When CO2-III (space group Cmce) is calculated with r²SCAN+D3(BJ), the hole mass (harmonic mean over directions) is 2.705 m_e. We ran DFT (PBEsol) on RuTiBa2O6 (space group I4/mmm, No. 139) and found that its density of states within about 0.4 eV of the Fermi level is 0.308 states/eV per atom, its spin polarisation near the Fermi level is -44.54 % and its largest spin moment on one atom is 1.140 μB. We ran HSE06 hybrid DFT on molybdic oxide-II (+1.5% [100] uniaxial strain) and found that its computed smallest direct gap is 4.387 eV. When MoO3 (orthorhombic alpha-MoO3, Pnma) is measured, the smallest direct gap is 3.2 eV (nanostructure, diffuse reflectance spectroscopy). When Ni3Au3Co (space group Imm2, No. 44) is calculated with r2SCAN meta-GGA (remark: doubtful: it includes the strain energy of another functional's geometry), the formation energy is 0.14 eV per atom. When OsLiCs2C6N6 (space group Fm-3m, No. 225) is calculated with HSE12 (remark: doubtful: the run may have ended in a false, metastable or unconverged electronic or spin state), the computed band gap is 0.00 eV. When SiCl2F3I (space group Cmce, No. 64) is calculated with DFT-LDA (remark: doubtful: it relaxed to a cell whose proportions differ from the given one's by over 8%), the volume is 19.2 Å³ per atom. We ran HSE06 hybrid DFT on C4H12I4N2 (space group P-1, No. 2) (at a pressure of 1.5 GPa) and found that its computed smallest direct gap is 2.769 eV. We ran HSE06 hybrid DFT on Co4V3TiGe4 (space group Pm, No. 6) and found that its formation energy is -0.22 eV per atom. We ran r2SCAN meta-GGA on NiCo3Zr4Si4 (space group Pm, No. 6) and found that its density of states within about 0.4 eV of the Fermi level is 0.652 states/eV per atom. When Ni5Co (space group P4/mmm, No. 123) (+1.5% (001) biaxial strain, out-of-plane dimension fixed) is calculated with HSE06 hybrid DFT, the density of states within about 0.2 eV of the Fermi level is 0.426 states/eV per atom, the spin polarisation near the Fermi level is -55.39 % and the largest spin moment on one atom is 2.166 μB. We ran PET-OMat-S (machine-learned potential) on Ni3Ti (space group Pmmn, No. 59) and found that its lowest optical phonon at the zone centre (negative if imaginary) is 118.4 cm⁻¹. We ran AM05 on RbNa2Au3BiAs (space group R3m) and found that its hole mass (harmonic mean over directions) is 0.147 m_e.